First-principles data

Measurements on C (R-3m) at ambient pressure find a volume of 8.74 Å³/atom (diffraction).
Q: What does GFN1-xTB (tight binding) give for rhombohedral graphite (C) (R-3m) (at 1.5 GPa)?
A: The volume is 8 Å³/atom.

Task: estimate the DFT-HSE06 result for ordered TaZr0.5Ti0.5N2 (Cmmm, no. 65).
Answer: theoretical band gap 0.0 eV

Task: estimate the DFT-PBEsol result for InAlAsBi (P2221, no. 17) (fixed InAlAsSb cell).
Answer: lowest optical phonon at the zone centre (negative if imaginary) 15.29 cm⁻¹

Task: estimate the PET-OMat-S (machine-learned potential) result for Ti3Te2Se (R32) (on the lattice of Zr3Te2Se) (remark: without LO-TO splitting).
Answer: top optical phonon 211 cm-1

Task: estimate the rVV10 result for ordered TiPtS1.5Se2.5 (Pm, no. 6).
Answer: energy of formation -0.8 eV/atom

Task: estimate the DFT-PBEsol result for HfV2In4 (I4/mmm) (remark: without LO-TO splitting).
Answer: top optical phonon 265 cm-1

Task: estimate the optB86b-vdW result for TiNbSi2 (C2/m, no. 12).
Answer: theoretical band gap 0.0 eV

Q: What does RS-DDH give for AlB7N8 (P3m1, no. 156) ((0001) biaxial strain, ε = -1%)?
A: The theoretical band gap is 4.7 eV.